* BeZn3SeS3 (space group No. 25): r2SCAN+D3(BJ) volume 18.6 Å³/atom
* VTi2W3 (space group No. 123): vdW-DF3-opt2 volume 15.3 Å³/atom
* LaYAg2Te4 (space group No. 4): r2SCAN meta-GGA volume 31.6 Å³/atom
* W4VN5 (space group No. 187): r2SCAN meta-GGA volume 9.9 Å³/atom
* Ca2BN2H (space group No. 166): DFT-LDA volume 14.7 Å³/atom; vs observed: Ca2BN2H (Pnma): volume 14.04 Å³/atom (diffraction)
* Hf2CuH2 (space group I4/mmm): r2SCAN+SOC volume 11.9 Å³/atom
* GaNbO4 (space group C2/m), +1.5% biaxial strain in the (001) plane: r2SCAN meta-GGA volume 12.7 Å³/atom; vs observed: unstrained GaNbO4 (C2): volume 12.59 Å³/atom (diffraction)
* Pt2Cu3Ni3 (space group No. 69): EAM (force field) volume 11.6 Å³/atom
* B1 GaN, +1% uniaxial strain along [001]: DFT (PBEsol) volume 9.4 Å³/atom; vs observed: unstrained GaN (P63mc): volume 11.52 Å³/atom (diffraction)
* Co2RhAl3 (space group No. 65): BLYP volume 12.7 Å³/atom
* RhSi2 (space group Fm-3m): DFT (PBEsol) volume 14.9 Å³/atom
* Ca2NiRh (space group No. 71): DFT-LDA volume 17.7 Å³/atom
* SrGeTeO6 (space group No. 149): DFT (PBEsol) volume 13.5 Å³/atom; vs observed: volume 13.34 Å³/atom (diffraction)
* KAg2PS4 (space group No. 121): SevenNet-l3i5 (machine-learned potential) volume 23.5 Å³/atom; vs observed: volume 22.56 Å³/atom (diffraction)
* Mg2CdZn3Te6 (space group No. 156), +2.4% biaxial strain in the (0001) plane: DFT (PBEsol) volume 31.6 Å³/atom
* TaTi3S4Se4 (space group No. 156): HSE06+D3(BJ) volume 19.4 Å³/atom